Computed values

* NaI (Fm-3m, cubic): r²SCAN volume 33.6 Å³/atom [expt.: volume 33.90 Å³/atom (diffraction)]
* Ca2TiCrO6 (P4/mmm): PBEsol density 4.223 g/cm³, mean distance to the nearest neighbour 2.036 Å, lattice constant a 3.782 Å, lattice constant c 7.588 Å, mean distance from the Cr site to its 6 nearest neighbours 1.882 Å
* Lu3PbS4 (Pm-3m, cubic), in the unit cell of Lu3ScS4: PBE density of states within about 0.2 eV of the Fermi level 0.369 states/eV per atom
* Tl6AsSbO6 (Cm, monoclinic), at a pressure of 3 GPa: HSE06@PBE theoretical smallest direct gap 1.954 eV
* InAl2PAs2 (Imm2), -2.4% biaxial strain in the (010) plane: PBE (remark: without LO-TO splitting) highest zone-center phonon 424 cm-1
* FeNi2Ge (P4/mmm, tetragonal), (001) in-plane biaxial strain of +2%: PBEsol (remark: not the ground state) volume 11.4 Å³/atom
* ordered Hf0.5Ti0.5O2 (C2/m, monoclinic): PBEsol volume 12.7 Å³/atom
* GaAlSe3 (Cm, monoclinic): PBEsol formation energy -0.62 eV/atom
* MnO2 (P42nm), at 4 GPa: PBE volume 9.2 Å³/atom [expt.: MnO2 (P42/mnm) at ambient pressure: volume 9.26 Å³/atom (diffraction)]
* Li6NBr3 (Fm-3m, cubic): PBE0 theoretical band gap 4.15 eV
* zinc-blende GaSb: revTPSS volume 28.6 Å³/atom
* CaF2-type PtAl2: PET-OMAD-S (machine-learned potential) lowest optical phonon at the zone centre (negative if imaginary) 239.6 cm⁻¹
* NiAl2 (P-3m1, trigonal), under uniaxial strain of -2.4% in the [0001] direction: r²SCAN (remark: doubtful) mean Fermi velocity 6.299 10⁵ m/s
* Pt3Ag3SnSb (Pmm2): SevenNet-l3i5 (machine-learned potential) (remark: without LO-TO splitting) highest zone-center phonon 168 cm-1
* Bi2TiAlO6 (P4/mmm): PBEsol density of states within about 0.2 eV of the Fermi level 0.278 states/eV per atom
* ordered MoS1.5Te0.5 (Imm2, orthorhombic), at a pressure of 4 GPa: vdW-DF-cx hole mass (harmonic mean over directions) 2.336 m_e
* MnCoNi2 (Pmmm, orthorhombic): PW91 density of states within about 0.4 eV of the Fermi level 1.188 states/eV per atom, largest spin moment on one atom 2.871 μB
* WMo2Si6 (C222, orthorhombic), (001) in-plane biaxial strain of -1.5%: PET-MAD-S 1.6 (machine-learned potential) energy relative to the unstrained cell 7.266 meV/atom, mean in-plane stress, positive in tension -6.178 GPa
* PtSe2, nanosheet, in the unit cell of HfSe2: r²SCAN electron affinity 4.46 eV
* SrSi6N8 (Imm2, orthorhombic): r²SCAN lattice constant a 7.878 Å, lattice constant b 9.284 Å, lattice constant c 4.812 Å, density 3.474 g/cm³, mean distance to the nearest neighbour 1.776 Å, shortest distance from Si to its first shell of neighbours 1.672 Å [expt.: a = 7.855, b = 9.26, c = 4.801 Å (diffraction, on the paper's own axes)]
* Sb2S3 (C2/m, monoclinic), (001) in-plane biaxial strain of -3%: r²SCAN+D3(BJ) (remark: without LO-TO splitting) highest zone-center phonon 350 cm-1
* SrHfS3 (P3m1, trigonal): PET-MAD-S 1.6 (machine-learned potential) (remark: without LO-TO splitting) highest zone-center phonon 354 cm-1
* ordered In0.5Al0.5N (P3m1, trigonal), under uniaxial strain of +1% in the [0001] direction: PBE lowest optical phonon at the zone centre (negative if imaginary) 143.5 cm⁻¹
* AuAg2Cu2In7 (P2, monoclinic), at a pressure of 4 GPa: r²SCAN volume 19.6 Å³/atom